First-principles data

| compound | symmetry | case | functional | remark | volume per atom [Å3/atom] | lab value |
|---|---|---|---|---|---|---|
| CoZnO2 | P3m1 | -1.2% biaxial strain in the (0001) plane | PET-OMat-S (machine-learned potential) | - | 12.2 | - |
| InBN₂ | P3m1 | - | PET-OMAD-S (machine-learned potential) | - | 10.5 | - |
| Al₆N₅As | Cm | - | PBEsol | - | 12.0 | - |
| TaW2MoN4 | P-3m1 | -0.8% biaxial strain in the (0001) plane | MACE-MPA-0 (machine-learned potential) | - | 10.1 | - |
| ordered Sn₀.₅Ge₀.₅ | P6₃/mmc | - | MACE-MPA-0 (machine-learned potential) | - | 25.1 | - |
| In6SbAs2P3 | P31m | +2% biaxial strain in the (0001) plane | GFN1-xTB (tight binding) | - | 28.8 | - |
| Y2GeO5 | C2/c | - | PET-OMAD-S (machine-learned potential) | - | 13.9 | volume 14.09 Å³/atom (300 K, diffraction) |
| Cu3Au-type MnZn₃ | - | - | PBE | not the ground state | 13.8 | volume 14.38 Å³/atom (diffraction) |